Computed values

r2SCAN gives the Cr2Mn3As3 (001) surface (I4/mmm) a surface energy per unit area of 0.7 J/m². r2SCAN gives CaZn2Al2Ge2 (P-3m1) a phonon-limited resistivity along the most conductive direction at room temperature of 17.04 micro-ohm cm, a ratio of the resistivity along the least conductive direction to that along the most conductive of 109.91, an electrical resistivity due to phonon scattering at 77 K, calculated with Ziman's formula and the r2SCAN functional of 4.48 micro-ohm cm, a r2SCAN phonon-limited TCR at room temperature of 0.358 % per K, an electron transport lifetime τtr at room temperature (Drude model, r2SCAN) of 19.6 fs and a r2SCAN plasma frequency of 3.13 eV. r2SCAN+rVV10 predicts that the (10-12) surface of Sc2OS (P63/mmc) has a surface energy per unit area of 1.4 J/m². r2SCAN gives Nb2MoBe2C4 (R-3m) a mass density of 6.68 g/cm^3, an energy relative to competing phases of 111 meV atom⁻¹, a cohesive energy Ec of 6.59 eV per atom and a DOS at the Fermi level of 0.29 per eV per atom. r2SCAN gives the (110) surface of Ca3Ga2Si3O12 (Ia-3d) (remark: may be polar) a surface energy per unit area of 2.0 J/m². r2SCAN+rVV10 gives Ga3Hf4N4Cl4 (P-1) a G of 17 GPa and a Young's modulus of 45 GPa. r2SCAN+rVV10 gives Y3C12P2 (R-3m) a mass density of 3.67 g/cm^3, an energy relative to competing phases of 35 meV atom⁻¹, a cohesive energy Ec of 7.12 eV per atom and a DOS at the Fermi level of 0.17 per eV per atom. r2SCAN predicts that the MoOF4 (110) surface (I4) has an E_vac − E_VBM of 10.5 eV. r2SCAN predicts that GdYH2O2 (P4/nmm) has a mass density of 6.05 g/cm^3, an energy relative to competing phases of 12 meV atom⁻¹ and a cohesive energy Ec of 5.53 eV per atom. r2SCAN+rVV10 predicts that TlAgBi2SnSe3S2 (R3m) has a mean atomic volume of 26 Å³ per atom. r2SCAN gives Na6RhH8 (Fm-3m) a mass density of 2.10 g/cm^3, an energy relative to competing phases of 37 meV atom⁻¹, a cohesive energy Ec of 2.36 eV per atom and a DOS at the Fermi level of 0.11 per eV per atom. r2SCAN gives TbAs (Fm-3m) a ρ(300 K) of 32 micro-ohm cm. r2SCAN predicts that the (101) surface of Hf2Ni2Sn (P42/mnm) (no spin) has a surface energy per unit area of 1.8 J/m². r2SCAN predicts that LuSc5Au6Sb8 (I-4) has a G of 36 GPa and a Young's modulus of 96 GPa. r2SCAN+rVV10 gives NaMo3Tc3Te3Se3S2 (R3) a total magnetic moment per atom of 0.0 μB per atom. r2SCAN predicts that the Mg5Cd2Ga (321) surface (I4/mcm) has a surface energy per unit area of 0.7 J/m². r2SCAN gives Al2SeO6 (P4_2/mnm) a mean atomic volume of 9 Å³ per atom. Boltzmann equation in r2SCAN+rVV10 gives Ag2In2Te3Se (C2) an off-diagonal share of the phonon thermal conductivity at room temperature (r2SCAN including dispersion interactions) of 8.00 %, a κL anisotropy (max/min) at room temperature from the r²SCAN phonon BTE of 1.09, a minimum principal component of κph(300 K) from the BTE at the r²SCAN level of 1.07 W/(m K), an average frequency-normalised phonon broadening at room temperature from r2SCAN including dispersion interactions of 6.2 % and an average κL at room temperature (BTE, r2SCAN) of 1.11 W/(m K). r2SCAN+rVV10 predicts that the (20-1) surface of OF (C2/c) has a surface energy per unit area of 0.1 J/m². r2SCAN+rVV10 gives BaPbV2O7 (P2_1) a computed band gap of 3.1 eV. r2SCAN gives Pd4BH3 (Pbam) a total magnetic moment per atom of 0.0 μB per atom. HSE06 gives NaTaSe2 (P6_3/mmc) a formation energy of -1.1 eV per atom. r2SCAN+rVV10 predicts that β-HgS has a B0 of 62 GPa. As measured, HgS (cinnabar, P3121) has a bulk modulus of 19.4 GPa (powder, compressibility data). r2SCAN predicts that TiFeIrGa (F-43m) has a mean atomic volume of 13 Å³ per atom. HSE06 gives Ge9Si (Imm2) a computed minimum direct band gap of 1.08 eV. r2SCAN gives SnTa2O6 (C2/c) a B0 of 125 GPa. r2SCAN+rVV10 gives the Sb2Br5Cl (-221) surface (P1) a surface energy per unit area of 0.1 J/m². r2SCAN predicts that Mg5Al6O14 (P2/m) has a formation energy of -3.2 eV per atom. r2SCAN gives Mg4CdS5 (I-4m2) a G of 20 GPa and a Young's modulus of 54 GPa. Boltzmann equation in PET-MAD, on a structure that the potential relaxed and DFT didn't predicts that Be2Ge5N8 (Pnma) (temperature: 300) has a relative weight of the Wigner coherence term in κ_lat at room temperature (BTE with an ML interatomic potential) of 0.53 %, a Γ_4ph/Γ_total of heat-carrying modes (300 K, BTE, ML potential) of 1.3 %, a phonon mean free path at 50% cumulative lattice thermal conductivity at room temperature (BTE, machine-learning potential) of 155.9 nm, a MLIP lattice thermal conductivity in the a direction at room temperature from the phonon BTE of 48.96 W/(m K), a κ_lat along the b axis at room temperature from the phonon Boltzmann equation with a machine-learned potential of 42.27 W/(m K) and a κL along c at room temperature (MLIP-BTE) of 30.28 W/(m K). phonons alone in r2SCAN, at 300 K predicts that B2 CaPd (spin-orbit: if heavy) has a phonon-limited electrical resistivity at room temperature (r2SCAN, including any spin-orbit correction) of 7.29 micro-ohm cm and an electron mean free path λ at room temperature (r2SCAN, with any SOC correction) of 24.4 nm. r2SCAN's bands fitted to HSE06's (with spin-orbit coupling) gives CaSnSe2 (I4_1/amd) (temperature: 300, bands: hse06, doping: 19) an Eg used (HSE06+SOC, < 0 for band overlap) of 0.91 eV.